First-principles data

r2SCAN+rVV10 predicts that C6H6Cl2FeN2S2 (C2/c) has a magnitude of the Cl quadrupole coupling constant of 14.0 MHz and a highest pure quadrupole resonance frequency of chlorine of 7.15 MHz.
r2SCAN gives V3Mo2Ru (P4/mmm) a L* value of 83, a CIELAB a* of 1, a CIE b* of 2 and a chroma C* of 2.
r2SCAN+U gives Ni3 O6 Te1 (R-3) a hull distance of 39 meV/atom, a calculated density of 6.09 g/cm3 and a ΔEf with SOC of -1.216 eV per atom. As measured, Ni3 O6 Te1 (R3) has a formation enthalpy of -1265 kJ/mol (powder, 298 K, transpiration vapour pressure).
r2SCAN predicts that Ca1 F6 Hg1 Tl2 (P-1) has a hole effective mass along a direction 2° from [01−1] of 2.3 mₑ, a hole effective mass along a direction 10° from [1−1−1] of 3.2 mₑ and an effective hole mass along a direction 11° from the a axis of 4.8 mₑ.
r2SCAN gives As1 Hf3 N1 (Cmcm) an enthalpy of formation of -1.33 eV per atom.
r2SCAN gives In1 Lu2 (P6_3/mmc) an abs. cross section per particle volume (small sphere in water, 400–700 nm) of 21 μm²/μm³ and an abs. cross section per particle volume (small sphere in water, 700–1350 nm) of 4.1 μm²/μm³.
r2SCAN gives Ga1 Hf5 Sn3 (P6_3/mcm) a reflectivity for light of wavelength 450 nm of 46 %, a reflectivity for light of wavelength 550 nm of 50 %, a reflectivity for light of wavelength 633 nm of 49 % and a reflectivity for light of wavelength 650 nm of 50 %.
r2SCAN + SOC predicts that Al1 Ba3 N3 (P6_3/m) has a valence-band spin splitting of 0.00 meV, a VB spin-splitting coefficient α of 0.00 eV Å, a spin splitting of the conduction band of 0.00 meV and a spin-splitting parameter α of the conduction band of 0.00 eV Å.